Simulation summary

When KMnO4 (Pnma) is measured, a = 9.128, b = 5.728, c = 7.436 Å (diffraction, on the paper's own axes) and the density is 2.703 g/cm³ (293 K). When potassium permanganate [Pnma] is calculated with HSE06, the cell parameter a is 9.115 Å, the unit-cell edge length b is 5.895 Å, the lattice constant c is 7.501 Å, the density is 2.604 g/cc, the mean nearest-neighbour distance is 1.782 Å and the minimum atomic pair distance r_min is 1.573 Å.

We ran HSE06 on a (10-10) thin film of GaMo2C (thickness of about 8 Å, with substitution of the outermost Ga by In) and found that its theoretical band gap is 0.00 eV.

We ran r²SCAN on a neutral Cr interstitial (Cr_{i}) in SnCrO2 [P63/mmc] (supercell of 32 atoms) and found that its density of states within about 0.4 eV of the Fermi energy is 0.157 states/eV per atom, its spin polarisation near the Fermi level is 16.64 %, its total spin magnetic moment of the cell is 27.33 μ_B and its highest spin magnetic moment among all atomic sites is 2.918 μ_B.

When Ga-site Si (Si_{Ga}) (site 2 of 3) in Ga6Fe6Sc [C2/m] (1/12 substitution) is calculated with HSE06 (remark: doubtful: it includes the strain energy of another functional's geometry), the ΔE_sub is -0.10 eV.

We ran HSEsol on the (110) surface of HfIrCoIn [F-43m] (6.7 Å film) (remark: doubtful: it includes the strain energy of another functional's geometry) and found that its specific surface energy is 2.17 J m-2.

We ran PBEsol on Ga-site Cd (Cd_{Ga}) in GaAu2Mn [Fm-3m] (1/8 substitution) and found that its density of states within about 0.4 eV of the Fermi energy is 0.415 states/eV per atom, its spin polarisation near the Fermi level is -21.29 %, its total spin magnetic moment of the cell is 31.52 μ_B and its highest spin magnetic moment among all atomic sites is 3.886 μ_B.

When the Rh6Mg5Te (010) surface [Cmmm] (13.1 Å slab) is calculated with BEEF-vdW, the density of states within about 0.2 eV of the Fermi energy is 0.417 states/eV per atom.

When GaAl3P3Bi [R3m] is calculated with vdW-DF2, the elastic stiffness coefficient c44 is 34.35 GPa, the ν_H is 0.224, the longitudinal sound speed in the polycrystalline material is 5.294 km s⁻¹, the transverse elastic wave velocity in the polycrystal is 3.157 km s⁻¹ and the Debye temperature (elastic) is 356.8 K.

We ran r²SCAN on Sn substituting for In in LaCuIn [P31m] (1 in 9) and found that its ΔE_sub is -0.24 eV.

When the NiSrSi2 (11-20) surface [R3m] (7.8 Å slab) is calculated with mBEEF, the density of states within about 0.2 eV of the Fermi energy is 0.486 states/eV per atom.

We ran PBEsol+DMFT on neutral antisite Br on the Mn sublattice (Br_{Mn}) in MnRbCl2Br [I4/mcm] (supercell of 40 atoms) and found that its maximum dynamically screened moment of a d shell in the paramagnetic state is 4.858 μ_B and its largest instantaneous d-shell moment m_inst is 4.872 μ_B.

We ran LC-ωPBE on a neutral Te interstitial (Te_{i}) in Zn5HgS3Te3 [P3m1] (supercell of 36 atoms) and found that its theoretical widest DOS gap near the Fermi level E_F is 5.756 eV and its theoretical energy of the lowest unoccupied state relative to the highest occupied state is 5.756 eV.